First-principles data

Compound & Symmetry & System & Functional & Atomic volume [Å^3/atom] & lab value \\
\hline
V & #223 & - & LDA & 12.8 & V (Im-3m): volume 13.85 Å³/atom (diffraction) \\
SrCuAgGeS3Se & P1 & at 8 GPa & PET-OMAD-S (machine-learned potential) & 18.6 & - \\